First-principles data

* AlZnBSe4 (space group I-4, tetragonal): SevenNet-0 (machine-learned potential) (remark: without LO-TO splitting) highest phonon wavenumber at q = 0 (without LO–TO splitting) 543 cm-1
* AlNiLa (space group P4/nmm, tetragonal): GGA-PBEsol (remark: without LO-TO splitting) highest phonon wavenumber at q = 0 (without LO–TO splitting) 314 cm-1
* ZrCoAs (space group F-43m): LDA (remark: without LO-TO splitting) highest phonon wavenumber at q = 0 (without LO–TO splitting) 264 cm-1
* H (space group Pa-3): rVV10 (remark: without LO-TO splitting) highest phonon wavenumber at q = 0 (without LO–TO splitting) 4333 cm-1 [experimental value: H2 (P63/mmc): highest zone-centre phonon = 4150 cm⁻¹ (coherent Raman spectroscopy of the Q1(0) vibron)]
* Al4As2PSb (space group I-4, tetragonal): GGA-PBEsol (remark: without LO-TO splitting) highest phonon wavenumber at q = 0 (without LO–TO splitting) 390 cm-1
* La2Pd2PBiO2 (space group P4mm, tetragonal), external pressure of 10 GPa: PET-OMAD-S (machine-learned potential) (remark: without LO-TO splitting) highest phonon wavenumber at q = 0 (without LO–TO splitting) 377 cm-1
* Sc2CdSi2 (space group P4/mbm): GGA-PBEsol (remark: without LO-TO splitting) highest phonon wavenumber at q = 0 (without LO–TO splitting) 451 cm-1
* Cu2Ni (space group I4/mmm, tetragonal): r²SCAN (remark: without LO-TO splitting) highest phonon wavenumber at q = 0 (without LO–TO splitting) 257 cm-1